Calculated properties

At the r²SCAN+rVV10 level, LaTlO2Cl2 (space group P4mm, #99) shows a mean atomic volume of 18 Å³ per atom.
According to r²SCAN+rVV10, Cs2NaInF6 (space group Fm-3m) has a mean atomic volume of 17 Å³ per atom. Experimentally, it has a volume of 17.65 Å³/atom (diffraction).
At the r²SCAN+D4 level, H2SiO (space group R-3, #148) shows a mean atomic volume of 14 Å³ per atom.
According to r²SCAN+rVV10, Cs3SbO3 (space group P6_3, #173) has a mean atomic volume of 28 Å³ per atom. When Cs3SbO3 (P213) is measured, the volume is 27.24 Å³/atom (293 K, diffraction).
According to HSEsol, SnThBa2O6 (space group R-3, #148) has a mean atomic volume of 16 Å³ per atom.
At the DFT-r2SCAN level, Fe2SbO6 (space group Cm, #8) shows a mean atomic volume of 10 Å³ per atom.
According to DFT-r2SCAN, BiTl2Pd3Y3 (space group Amm2, #38) has a mean atomic volume of 22 Å³ per atom.
According to DFT-PBE, SnNiCe (space group F-43m, #216) has a mean atomic volume of 23 Å³ per atom. Experiment gives SnNiCe (Pnma) a volume of 21.77 Å³/atom (diffraction).
At the r²SCANh level, Be2ZnMgSe4 (space group I-4, #82) shows a mean atomic volume of 21 Å³ per atom.
According to DFT-r2SCAN, MgAgO2 (space group P4_2/mmc, #131) has a mean atomic volume of 13 Å³ per atom.
According to r²SCAN+rVV10, GaZn2CuTe4 (space group I-4, #82) has a mean atomic volume of 27 Å³ per atom.
At the vdW-DF-cx level, TbNaCl4 (space group P-1, #2) shows a mean atomic volume of 25 Å³ per atom.
At the DFT-r2SCAN level, Co3Cr3Se8 (space group R-3m) shows a mean atomic volume of 20 Å³ per atom.
According to DFT-PBE, NbOCl2 (space group C2, #5) has a mean atomic volume of 24 Å³ per atom.
According to DFT-r2SCAN, Mn2Sc3Si3 (space group Cmcm, #63) has a mean atomic volume of 17 Å³ per atom.
At the DFT-r2SCAN level, NiPaGe (space group Pnma, #62) shows a mean atomic volume of 18 Å³ per atom.